In experiments on Sr2TiO4 (I4/mmm), the formation enthalpy is -2287.4 kJ/mol (298 K). PET-OMat (a learned potential that was trained on PBE), at its own relaxed structure and not DFT's predicts that layered perovskite Sr2TiO4 has an E_form of -3.05 eV/atom.

In the lab, KCl (Fm-3m) shows a zone-centre LO phonon of 212 cm⁻¹ (derived from TO frequency and measured dielectric constants, Lyddane-Sachs-Teller relation). RPBE gives rock-salt KCl (Fm-3m) a highest Γ phonon frequency (with NAC) of 183 1/cm and a long-wavelength LO phonon frequency ωLO of 183 1/cm.

In experiments on CuGaTe2 (I-42d), a = 6.013, c = 11.92 Å (chalcopyrite). BEEF-vdW predicts that chalcopyrite CuGaTe2 has a lattice parameter a of 6.158 Å and a unit-cell edge length c of 12.284 Å.

As measured, CaMoO4 (I41/a) has a band gap of 3.87 eV (powder, optical band gap). G0W0@r2SCAN, plus r2SCAN's shift by spin-orbit coupling gives scheelite-type CaMoO4 (I4_1/a) (geometry optimized with r2SCAN) a calculated minimum direct energy gap of 5.70 eV.

Experiment gives BaSi2O5 (Pnma) a refractive index of 1.617 (sanbornite (β, orthorhombic), at 589 nm, single value for biaxial crystal). PBE0 predicts that BaSi2O5 (Pnma) (remark: of the electrons alone, at long wavelengths) has a real part of the refractive index of 1.59 and a birefringence Δn of 0.0254.

In the lab, CsH (Fm-3m) shows a band gap of 4.4 eV (at zero pressure). r2SCAN+rVV10 gives NaCl-type CsH a calculated minimum direct energy gap of 2.55 eV.

Experiment gives PbTe (Fm-3m) a zone-centre TO phonon of 1 THz, or 33.4 cm⁻¹ (low wavevector limit, neutron diffraction). revPBE predicts that altaite (PbTe) (remark: negative for an imaginary frequency, though too near zero to be told from a real one) has a frequency of the q = 0 transverse optical mode of -8.88 1/cm.

As measured, NiTiO3 (R-3) has an ordered moment of 2.2 μB (trigonal, for Ni, 4.2 K). HSEsol predicts that ilmenite NiTiO3 (R-3) has a local spin moment on Ni of 1.69 Bohr magnetons.

In experiments on LiTaO3 (R3c), the band gap is 4.8 eV (powder, UV-vis diffuse reflectance). RPBE predicts that LiNbO3-type LiTaO3 has a calculated E_gap of 3.82 eV.

As measured, CuFe2S3 (Pnma) has a = 6.226, b = 11.102, c = 6.455 Å (diffraction, on the paper's own axes). optB86b-vdW predicts that cubanite (CuFe2S3) (Pnma) has a lattice parameter a of 6.196 Å, a b lattice parameter of 10.841 Å and a unit-cell edge length c of 6.280 Å.

SCAN gives monoclinic Tl2Te (C2/c) a calculated minimum direct energy gap of 0.82 eV.

When HfRh (Pm-3m) is measured, the volume is 16.80 Å³/atom (diffraction). vdW-DF3-opt2 gives B2 HfRh a volume per atom of 17.1 Å3/atom.

PBE+D3 predicts that MoPt (Pmma) has an E_form of -0.35 eV/atom.

Experimentally, CeB6 (Pm-3m) has a C44 of 81 GPa (single crystal, 200 K, ultrasonic). revPBE gives CeB6 (Pm-3m) an elastic constant C33 of 466 GPa, an elastic constant C44 of 70.8 GPa and an elastic constant C66 of 70.8 GPa.

When Ca4PrO(BO3)3 (Cm) is measured, the volume is 13.05 Å³/atom (296 K, diffraction). revPBE+D3 gives monoclinic Ca4PrO(BO3)3 (Cm) a volume per atom of 12.9 Å3/atom.

Experiment gives Rb2S (Fm-3m) a formation enthalpy of -361.1 kJ/mol (cubic, 298 K). DFT-PBEsol predicts that antifluorite Rb2S (Fm-3m) has an E_form of -1.03 eV/atom.

Experiment gives WCl6 (R-3) a volume of 25.50 Å³/atom (diffraction). SCAN gives alpha-WCl6 a volume per atom of 26.6 Å3/atom.

In experiments on FeNi3 (Pm-3m), the volume is 11.14 Å³/atom (diffraction). r2SCANh gives L12 FeNi3 (Pm-3m) a volume per atom of 11.0 Å3/atom.

When Na2SrGeS4 (R3c) is measured, the band gap is 3.8 eV (powder, optical absorption edge). DFT-PBE predicts that Na2SrGeS4 (R3c) has a calculated minimum direct energy gap of 2.55 eV.

PBE0 gives K3B6O10Cl (R3m) a calculated E_gap of 7.67 eV.

When SrCu2O2 (I41/amd) is measured, a = 5.48, c = 9.82 Å. r2SCAN0 predicts that tetragonal SrCu2O2 (I4_1/amd) has a lattice parameter a of 5.435 Å and a unit-cell edge length c of 9.801 Å.

PBE0 gives hexagonal YAuGe (P6_3mc) an E_form of -0.92 eV/atom.

optB86b-vdW gives tetragonal Rh2FeSn (I4/mmm) a volume per atom of 14.9 Å3/atom.

Experimentally, Zn2SiO4 (R-3) has a volume of 12.42 Å³/atom (diffraction). MACE-MPA-0 (a learned potential that was trained on PBE), at its own relaxed structure and not DFT's predicts that willemite (Zn2SiO4) has a volume per atom of 13.0 Å3/atom.